Simulation summary

Ru2Si (Fm-3m), at 4 GPa; LDA; atomic volume: 13.9 A^3/atom
GdLaON (P2/m); PBEsol; atomic volume: 15.8 A^3/atom
Ca2AgO6I (R3); PBEsol; atomic volume: 14.4 A^3/atom
ZrTe2Se (P2_1/m); r2SCAN+D3(BJ); atomic volume: 27.5 A^3/atom
CuAlCl4 (C2); PET-OMat-S (machine-learned potential); atomic volume: 27.3 A^3/atom [expt.: CuAlCl4 (Pna21): volume 25.06 Å³/atom (293 K, diffraction)]
CaY2Zn2Au (I4mm); HSE06; atomic volume: 23.8 A^3/atom
BeHg4Se5 (I-4), +2% biaxial strain in the (001) plane; HSE06; atomic volume: 26.7 A^3/atom
MgZnO2 (Pmc2_1); r2SCAN+D3(BJ)-ATM; atomic volume: 11.7 A^3/atom
TiMoSSe3 (P3m1), +1.6% (0001) biaxial strain; HSE06+D3(BJ); atomic volume: 19.6 A^3/atom
Ti2NbRh3 (P4/mmm); vdW-DF3-opt1; atomic volume: 14.8 A^3/atom
Cs2KZrOH5 (I4mm); r2SCAN+rVV10; atomic volume: 20.1 A^3/atom
Li2Hg2TeSe (C2/m); PBEsol; atomic volume: 25.1 A^3/atom
ScPtAgIn (F-43m); HSE12; atomic volume: 18.2 A^3/atom
PbZnSSe (P3m1); PBEsol; atomic volume: 24.8 A^3/atom
Pb3SnSe4 (P4/mmm); MACE-MPA-0 (machine-learned potential); atomic volume: 29.6 A^3/atom
CrNiIrPt (Pmmm); PBEsol; atomic volume: 12.9 A^3/atom
BaSn2 (Fd-3m); SevenNet-0 (machine-learned potential); atomic volume: 33.2 A^3/atom [expt.: BaSn2 (P-3m1): volume 34.65 Å³/atom (293 K, diffraction)]
Zr2TaNbGe2 (P-4m2); MS1; atomic volume: 18.4 A^3/atom
Ti6ZnAl (Pm-3); PET-OMAD-S (machine-learned potential); atomic volume: 15.7 A^3/atom
MgSn5 (P-62m); PBEsol; atomic volume: 25.3 A^3/atom
TaAg2In (P4mm); r2SCAN; atomic volume: 18.3 A^3/atom
Sc6Al2CO (Fm-3m); HSEsol; atomic volume: 17.0 A^3/atom
TiSn2Se6 (P-31m); rVV10; atomic volume: 25.7 A^3/atom
Ga6N2PAs3 (P3m1); r2SCAN; atomic volume: 18.3 A^3/atom
GaO (Immm), at a pressure of 2 GPa; r2SCAN; atomic volume: 13.2 A^3/atom
Cu2SnS2Te (Imm2), at a pressure of 12 GPa; r2SCAN; atomic volume: 19.7 A^3/atom
Ca2ZnAuN (P4/mmm); r2SCAN; atomic volume: 18.9 A^3/atom
Zr4RuPd (P4/mmm); PBEsol; atomic volume: 18.9 A^3/atom
beta′-MoO3, +1% (001) biaxial strain; PBEsol; atomic volume: 13.9 A^3/atom [expt.: unstrained MoO3 (P21/c): volume 13.34 Å³/atom (diffraction)]
Sc2Zn4AlGa3 (C222); PET-OMat-S (machine-learned potential); atomic volume: 17.5 A^3/atom
CsKCaBrI3 (Imm2); PBEsol; atomic volume: 44.3 A^3/atom
Au2SiS3 (Cmc2_1); MACE-MPA-0+D3(BJ) (machine-learned potential) (remark: doubtful: it relaxed to a cell whose proportions differ from the given one's by over 8%); atomic volume: 21.2 A^3/atom